Calculated properties

PBEsol gives In$_5$P$_3$As$_2$ (#160) a volume per atom of 26.5 Å3/atom.

r2SCAN predicts that WMoO$_6$ (#35) (at a pressure of 9 GPa) (remark: doubtful) has a hole effective mass (harmonic mean over directions) of 1.709 m_e.

PBEsol predicts that GeSi$_3$ (#160) ((0001) in-plane biaxial strain of +3%) has a computed minimum vertical band gap of 0.354 eV.

PET-OMat-S (machine-learned potential) predicts that TiWIr$_3$Ni$_3$ (#25) has a VRH shear modulus G of 124.9 GPa, an isotropic Young's modulus in the Voigt–Reuss–Hill (VRH) scheme of 322.1 GPa, a ν$_{VRH}$ of 0.290, an isotropic aggregate V$_P$ of 5.256 km/s, a polycrystalline shear wave velocity of 2.860 km/s and a θ$_D$^el of 400.1 K.

PET-OMAD-S (machine-learned potential) gives Ba$_2$Pd$_7$Hg$_3$O$_{14}$ (#12) (+2.4% [001] uniaxial strain) an E$_{strain}$ of 3.608 meV per atom and a uniaxial tensile stress (negative in compression) of 3.542 GPa.

PET-OMat-S (machine-learned potential) predicts that Pd$_2$Si (#194) has a volume per atom of 14.4 Å3/atom. In experiments on Pd2Si (P-62m), the volume is 13.94 Å³/atom (diffraction).

r2SCAN gives LiTaO3 (Cmcm) (remark: doubtful: it includes the strain energy of another functional's geometry) an energy per atom referenced to the R3c structure of 202.4 meV per atom.

WC gives WCu$_5$ (#182) a volume per atom of 12.3 Å3/atom.